DFT results

HSE06 gives ordered FrMnBr<sub>0.5</sub>Cl<sub>2.5</sub> [No. 38] (remark: not the ground state) a net magnetic moment of 1.0 μB per atom.

GW (G0W0@HSE06) predicts that PbAlO<sub>3</sub> [No. 162] has a calculated smallest direct gap of 1.658 eV.

HSE06 gives InGa<sub>2</sub>AsSb<sub>2</sub> [No. 44] (+1.5% uniaxial strain along [001]) a calculated band gap of 0.2 eV.

BEEF-vdW gives ordered Hf<sub>0.5</sub>Zr<sub>0.5</sub>Ge [No. 166] a calculated band gap of 0.0 eV.

PBEsol gives SrNaP [No. 129] an elastic Debye temperature of 223.8 K.

MACE-MPA-0 (machine-learned potential) predicts that Al<sub>2</sub>CTe [No. 115] (remark: doubtful: it relaxed to a cell whose proportions differ from the given one's by over 8%) has a shear modulus (Hill average) of 21.86 GPa, a Young's modulus (Hill average) of 60.49 GPa, an elastic constant C11 of 124.3 GPa, an elastic constant C12 of 59.10 GPa, an elastic constant C13 of 70.46 GPa and an elastic constant C33 of 131.3 GPa.

PBEsol predicts that CuO [P42/mmc] (+2.4% uniaxial strain along [001], other dimensions held) has a calculated band gap of 0.0 eV.

SOGGA predicts that BaSrPt2Ge6 [Amm2] (-0.5% uniaxial strain along [001]) has a density of states within about 0.2 eV of the Fermi level of 0.317 states/eV per atom.

r2SCAN gives AgCoMg<sub>2</sub> [No. 123] (on the lattice of Mg2PtAg) a mean distance to the nearest neighbour of 2.770 Å and a mean distance from the Co site to its 12 nearest neighbours of 2.851 Å.

Experiment gives unstrained Ir3Nb (Pm-3m) a volume of 14.75 Å³/atom (diffraction). PBEsol predicts that Ir<sub>3</sub>Nb [No. 221] (+1.5% biaxial strain in the (001) plane) has a volume of 15 Å³ per atom.

PBEsol0 gives Sr4ZnCdAs4 [Cm] (on the lattice of Ca4ZnCdAs4) a calculated smallest direct gap of 2.055 eV.

r2SCAN predicts that Ta<sub>2</sub>Se<sub>3</sub> [No. 11] (+1.2% biaxial strain in the (100) plane) has a volume of 21 Å³ per atom.